DFT results

SnGe2Si5 [P-42m], +2% uniaxial strain along [001], other dimensions held | LAK | calculated smallest direct gap: 0.791 eV
cubic Ti4C3N [Pm-3m, No. 221] | HSE06 | bulk modulus: 288 GPa
rhombohedral Ga2AlB2As5 [R3m, No. 160] | PBEsol | shear modulus (Hill average): 54.04 GPa | Young's modulus (Hill average): 134.1 GPa | elastic constant C11: 157.8 GPa | elastic constant C12: 44.97 GPa | elastic constant C13: 42.52 GPa | elastic constant C33: 205.4 GPa
tetragonal PdCl4 [I41md, No. 109] | rev-vdW-DF2 | calculated band gap: 0.00 eV
AgN2Te [P-1] | optB88-vdW | electron effective mass: 0.89 m_e
monoclinic ordered Hf0.2Ti0.8S2 [C2/m, No. 12], +1.6% biaxial strain in the (001) plane | r²SCAN+rVV10 | lowest optical phonon at the zone centre (negative if imaginary): 36.77 cm⁻¹
ScZrS [P4/nmm] | SOGGA11 | formation energy: -1.29 eV/atom
rhombohedral GeSbSe3 [R3m, No. 160] | LDA | calculated band gap: 0.00 eV
trigonal ordered WS1.25Se0.75 [P3m1, No. 156] | LDA (remark: doubtful: it includes the strain energy of another functional's geometry) | formation energy: -0.82 eV/atom
tetragonal ordered Ga0.5Al0.5N [P4/mmm, No. 123], +2% biaxial strain in the (100) plane | r2SCAN | energy relative to the unstrained cell: 13.64 meV/atom | mean in-plane stress, positive in tension: 12.04 GPa
trigonal BaInO6I [P312, No. 149] | r2SCAN | formation energy: -1.55 eV/atom
orthorhombic MgZnSn2O6 [Imm2, No. 44] | HSE06 | formation energy: -1.63 eV/atom
monoclinic Mo2W2Se7S [Cm, No. 8], -1% uniaxial strain along [001] | PET-MAD-S 1.6+D3(BJ) (machine-learned potential) | volume: 20.3 Å³/atom
CaMn2P2 [P21/m] | PBEsol (remark: doubtful; without LO-TO splitting) | highest zone-center phonon: 413 cm-1
MgTi5 [P-6m2], at 15 GPa | MS-PBEl | density of states within about 0.2 eV of the Fermi level: 0.842 states/eV per atom
orthorhombic Ca2IrCuN2 [Pmmm, No. 47] | r2SCAN (remark: doubtful) | lowest optical phonon at the zone centre (negative if imaginary): 74.94 cm⁻¹
cubic ZnPdNiIn [F-43m, No. 216] | PBEsol | elastic constant C44: 59.92 GPa | Drude plasma energy (mean over directions): 7.196 eV | resistivity times mean free path, ρλ (mean over directions): 7.688 10⁻¹⁶ Ω m² | Poisson's ratio (Hill average): 0.442
hexagonal NaAlSi [P-6m2, No. 187] | optB88-vdW | volume: 24.1 Å³/atom [experiment: NaAlSi (P4/nmm): volume 21.03 Å³/atom (diffraction)]
cubic MgLaAuGa [F-43m, No. 216] | LDA | volume: 21.4 Å³/atom
trigonal BaInGeH [P3m1, No. 156] | HISS | electron effective mass: 0.26 m_e
monoclinic Mg4Zn2S4TeSe [Cm, No. 8] | HSE06 | longitudinal speed of sound in a polycrystal: 5.139 km/s | transverse speed of sound in a polycrystal: 2.583 km/s | elastic Debye temperature: 299.7 K
trigonal Ba3ZrSnPbO9 [P3m1, No. 156] | TASK | electron effective mass: 0.36 m_e
cubic Ti6RhNi [Pm-3, No. 200] | LDA | density of states within about 0.2 eV of the Fermi level: 1.265 states/eV per atom
rhombohedral Sc3GaAlN5 [R3m, No. 160], -1.5% uniaxial strain along [0001] | r2SCAN | static dielectric constant: 11.3